Calculated properties

Experimentally, CrN (Fm-3m) has a C11 of 540 GPa (film, X-ray diffraction strain analysis of a polycrystalline coating). AM05 gives rock-salt CrN in Fm-3m (remark: in the listed cell's axes, as a mean over any domains of the calculated R-3m structure) an elastic constant C11 of 608 GPa, an elastic constant C12 of 120 GPa, an elastic constant C13 of 120 GPa, an elastic constant C33 of 608 GPa, an elastic constant C44 of 149 GPa and an elastic constant C66 of 149 GPa.
In the lab, Na3Sb (P63/mmc) shows a formation enthalpy of -219.5 kJ/mol, or -0.5687 eV/atom (298 K). MS2 gives hexagonal trisodium antimonide in P6_3/mmc, hexagonal a formation energy of -0.45 eV per atom.
Measurements on TmFeO3 (Pnma) find a = 5.576, b = 7.584, c = 5.251 Å (diffraction, on the paper's own axes). r2SCAN+D4 predicts that TmFeO3 in Pnma has a lattice constant a of 5.550 Å, a lattice constant b of 7.526 Å and a lattice constant c of 5.178 Å.
In the lab, AlN (P63mc) shows a refractive index of 2.15 (infrared). HSE06 hybrid DFT predicts that aluminium nitride (remark: of the electrons alone, at long wavelengths) has a refractive index of 2.04 and a birefringence of 0.0436.